## tetragonal cesium superoxide, under biaxial strain of +2% in the (001) plane
SCAN results
average DOS within approximately ±0.2 eV of the Fermi level: 2.316 states/eV per atom
average electron speed at the Fermi level: 0.913 10⁵ m/s
E_strain: 2.627 meV atom⁻¹
mean biaxial stress (tension positive): 1.105 GPa

## AgScSe2 (P4/mmm)
rSCAN results
average DOS within approximately ±0.2 eV of the Fermi level: 0.318 states/eV per atom
average electron speed at the Fermi level: 4.913 10⁵ m/s

## W6RhPt (P4/mmm), under biaxial strain of -2% in the (001) plane
DFT-LDA results
average DOS within approximately ±0.2 eV of the Fermi level: 0.884 states/eV per atom

## HfTaVTe6 (P3m1)
optB88-vdW results
average DOS within approximately ±0.2 eV of the Fermi level: 0.613 states/eV per atom
DOS spin polarization near EF: 35.78 %
maximum site-projected spin moment: 1.550 Bohr magnetons

## Tl2SbBi (P4/mmm), ε_[001] = -1%, uniaxial
DFT-LDA results
average DOS within approximately ±0.2 eV of the Fermi level: 0.486 states/eV per atom
average electron speed at the Fermi level: 6.578 10⁵ m/s
E_strain: 0.046 meV atom⁻¹
σ (uniaxial, tension positive): -0.344 GPa

## tetragonal molybdenum disilicide, ε_biax = +2% in the (110) plane, all other strains zero
optB86b-vdW results
average DOS within approximately ±0.2 eV of the Fermi level: 0.096 states/eV per atom

## AlB2-type yttrium diboride (P6/mmm)
DFT (PBEsol) results
average DOS within approximately ±0.2 eV of the Fermi level: 0.326 states/eV per atom
average electron speed at the Fermi level: 6.103 10⁵ m/s

## tetragonal tungsten disilicide, ε_[100] = -2.25%, uniaxial
DFT (PBEsol) results
average DOS within approximately ±0.2 eV of the Fermi level: 0.108 states/eV per atom

## PtNiAl2 (Pmn21), under biaxial strain of -1% in the (100) plane
DFT (PBE) results
average DOS within approximately ±0.2 eV of the Fermi level: 0.346 states/eV per atom
E_strain: 1.646 meV atom⁻¹
mean biaxial stress (tension positive): -2.092 GPa

## CuTe (P63/mmc)
DFT-LDA results
average DOS within approximately ±0.2 eV of the Fermi level: 0.477 states/eV per atom
average electron speed at the Fermi level: 7.627 10⁵ m/s

## NaMoO3 (R-3c), initially R3c
DFT (PBE) results
average DOS within approximately ±0.2 eV of the Fermi level: 0.219 states/eV per atom

## BaReO3 (P63mc), with the lattice vectors of SrReO3
vdW-DF-C09 results
average DOS within approximately ±0.2 eV of the Fermi level: 0.424 states/eV per atom

## Ge2SiC (Pmm2), at 3 GPa
vdW-DF-cx results
average DOS within approximately ±0.2 eV of the Fermi level: 0.142 states/eV per atom

## β-nickel monoaluminide
revTPSS results
average DOS within approximately ±0.2 eV of the Fermi level: 0.412 states/eV per atom
average electron speed at the Fermi level: 7.364 10⁵ m/s
Voigt–Reuss–Hill shear modulus: 80.99 GPa
isotropic Young's modulus in the Voigt–Reuss–Hill (VRH) scheme: 210.5 GPa
second-order elastic constant C11: 224.9 GPa
second-order elastic constant C12: 150.3 GPa
experimental value: shear modulus 70 GPa (single crystal, aggregate average of measured single-crystal constants), Young's modulus 188 GPa (polycrystal, 298 K), C11 199 GPa, C12 143 GPa (B2, single crystal, 298 K)

## TiRh (P4/mmm), -2% biaxial strain in the (110) plane
DFT (PBEsol) results
average DOS within approximately ±0.2 eV of the Fermi level: 1.255 states/eV per atom
average electron speed at the Fermi level: 3.500 10⁵ m/s

## fcc elemental silver
WC results
average DOS within approximately ±0.2 eV of the Fermi level: 0.276 states/eV per atom
average electron speed at the Fermi level: 13.87 10⁵ m/s